Simulation summary

* orthorhombic WTiO₄ in Cmmm, -2.4% biaxial strain in the (001) plane: GGA-PBE (remark: doubtful) energy relative to the unstrained cell 16.25 meV/atom
* trigonal VInC₂ in P3m1, P3m1 order with 50% unlike pairs: GGA-PBE density 5.555 g/cm³, mean distance to the nearest neighbour 1.985 Å, lattice constant a 3.451 Å, lattice constant c 22.01 Å
* triclinic BiVCdO₆ in P1̄, on the lattice of CdTaVO6: r²SCAN theoretical smallest direct gap 1.165 eV
* trigonal NiCoIrSi₆ in P3m1, at 4.5 GPa: GGA-PBEsol volume 13.2 Å³/atom
* trigonal SnSi₄C₅ in P3m1, at 6 GPa: r²SCAN theoretical smallest direct gap 2.574 eV
* trigonal PtZnSe₂ in P3̄m1: SevenNet-0 (machine-learned potential) energy of formation -0.30 eV/atom
* cubic potassium hexachlorotantalate(IV) in Fm3̄m, at 1 GPa: RPBE theoretical band gap 0.00 eV
* trigonal GaB₃N₂Sb₂ in P3m1: PET-OMAD-S (machine-learned potential) lowest optical phonon at the zone centre (negative if imaginary) 34.71 cm⁻¹
* ilmenite-type MgGeO3 in R-3, on the lattice of MgTiO3: PET-OMat-S (machine-learned potential) bulk modulus 132 GPa; vs experiment: unstrained MgGeO3 (ilmenite, R-3): bulk modulus 187 GPa
* tetragonal Ge₂SnTiO₆ in P4/mmm: GGA-PBE volume 12.5 Å³/atom
* simple cubic germanium in Pm3̄m: GGA-PBE density of states within about 0.4 eV of the Fermi level 0.480 states/eV per atom
* trigonal Sn₃TeSe₅ in P3m1: PBE+D3(BJ) density 6.150 g/cm³, mean distance to the nearest neighbour 2.763 Å, lattice constant a 3.869 Å, lattice constant c 18.30 Å, mean distance from the Sn site to its 6 nearest neighbours 2.775 Å
* cubic Ir₃Si in Pm3̄m: GGA-PBE density of states within about 0.2 eV of the Fermi level 0.978 states/eV per atom, mean Fermi velocity 2.819 10⁵ m/s, shear modulus (Hill average) 134.4 GPa, Young's modulus (Hill average) 351.0 GPa, elastic constant C11 428.9 GPa, elastic constant C12 236.6 GPa
* orthorhombic AgNbZrLi in Pmm2, -1% biaxial strain in the (100) plane: PBEsol+D3(BJ)-ATM (remark: doubtful) energy relative to the unstrained cell 1.912 meV/atom
* rhombohedral InCo₄Fe₂Si in R3̄m, +3% biaxial strain in the (0001) plane: GGA-PBE lattice constant a 4.205 Å, lattice constant c 19.96 Å, density 7.993 g/cm³, mean distance to the nearest neighbour 2.376 Å, shortest distance from Fe to its first shell of neighbours 2.357 Å, longest distance from Fe to its first shell of neighbours 2.949 Å
* CuAu-I-type Ga₂SbAs, +0.75% biaxial strain in the (100) plane: PET-OMAD-S+D3(BJ) (machine-learned potential) energy relative to the unstrained cell 1.073 meV/atom, mean in-plane stress, positive in tension 0.925 GPa
* K in Im-3m: r2SCAN+D3(BJ) density of states within about 0.2 eV of the Fermi level 0.692 states/eV per atom, mean Fermi velocity 9.021 10⁵ m/s, shear modulus (Hill average) 1.35 GPa, Young's modulus (Hill average) 3.60 GPa, elastic constant C11 4.19 GPa, elastic constant C12 3.33 GPa; vs experiment: shear modulus 1.3 GPa (bcc), Young's modulus 3.53 GPa (bcc, 90 K), C11 3.7 GPa (bcc, single crystal, 298 K), C12 3.15 GPa (bcc, single crystal, 295 K)
* orthorhombic NiFeB₂ in Pmc2₁, +0.8% uniaxial strain along [010]: PET-OMat-S (machine-learned potential) energy relative to the unstrained cell 0.515 meV/atom, uniaxial stress, positive in tension 2.620 GPa
* LiSbO2 in Pmma: DFT-LDA (remark: doubtful: it relaxed to a cell whose proportions differ from the given one's by over 8%) volume 12.7 Å³/atom
* trigonal Zn₅CdS₄Se₂ in P3m1, +0.8% uniaxial strain along [1-100]: Stillinger-Weber (force field) volume 21.7 Å³/atom
* rhombohedral Al₂GaInP₄ in R3m, +1.5% biaxial strain in the (10-10) plane: GW (G0W0@PBE) theoretical band gap 1.72 eV
* orthorhombic Sn₂HfSr₃O₉ in Cmmm, at 2 GPa: DFT-LDA theoretical smallest direct gap 3.368 eV
* monoclinic GaAuTe₂ in C2/m: PET-MAD-S 1.6 (machine-learned potential) (remark: doubtful: it relaxed to a cell whose proportions differ from the given one's by over 8%; without LO-TO splitting) top optical phonon 150 cm-1
* trigonal TiZr₂Se₆ in P3̄m1: GGA-PBEsol density of states within about 0.2 eV of the Fermi level 0.486 states/eV per atom